Compound, Space group, System, Functional, Result, expt.
ε-Ti2N, P42/mnm, -, PBE, E_form -1.34 eV/atom, formation enthalpy -397.4 kJ/mol (handbook value quoted as experimental)
SnTiHf2S8, No. 6, "nanosheet, 1 layer", HSE03, electron affinity 5.53 eV, -
MgZn3O4, P3m1, "(11-20) surface, 4.9 Å film", PET-OMat-S+D3(BJ) (machine-learned potential), surface energy 1.35 J/m², -
IrTaS4, No. 31, -, PET-OMat-S+D3(BJ) (machine-learned potential), GH 29.79 GPa; VRH Young's modulus 75.22 GPa, -
Hf2SnO6, No. 21, -, PBE, calculated Eg 3.70 eV, -
stishovite (silicon dioxide), -, "(1 1 0) surface, 6.0 Å film", non-SCC DFTB (tight binding), surface energy 0.62 J/m², "SiO2 (amorphous): mean surface energy 0.259 J/m² (296 K, surface in air, HF solution calorimetry)"
CoNiSi4, R-3m, "(11-20) surface, 3.8 Å film", PBEsol, mean nearest-neighbour (NN) spacing 2.285 Å; distance between the top and bottom atomic planes of the slab 2.064 Å; closest atom–atom distance 2.272 Å, -
(11-20) In3P2As surface, No. 156, 4.2 Å film, LDA, mean nearest-neighbour (NN) spacing 2.486 Å; distance between the top and bottom atomic planes of the slab 2.803 Å; closest atom–atom distance 2.464 Å, -
ordered Zr0.5Ti0.5N, No. 65, "neutral titanium vacancy (V(Ti)) (site 2 of 2), 32-atom cell", r2SCAN, average outward displacement of the defect's nearest neighbors 0.104 Å; largest atomic shift in the host crystal 0.147 Å, -
PdPtSn8, C222, -, PBEsol, crystal density 8.835 g/cm³; mean nearest-neighbour (NN) spacing 2.783 Å; cell length a 6.428 Å; lattice parameter b 11.42 Å; unit-cell parameter c 6.407 Å; average distance from Pt to its 8 nearest neighbors 2.792 Å, -
Al3PAsSb, No. 8, "neutral oxygen in an interstitial position (O(i)), 36-atom cell", HSE06, calculated largest energy gap near the Fermi level 1.659 eV; calculated gap between the highest occupied and lowest unoccupied levels 1.659 eV, -
wurtzite boron nitride, -, -, PBEsol, mean electronic dielectric constant ε∞ 4.644; n∞ (orientational average) 2.155; birefringence n∥ − n⊥ relative to the optic axis 0.037, "BN (cubic, F-43m): refractive index 2.12; BN (hexagonal layered (hBN), P63/mmc): size of the birefringence 0.9 (single crystal, at 250 nm, optically negative, imaging spectroscopic ellipsometry); BN (zincblende, F-43m): electronic permittivity 4.46 (300 K)"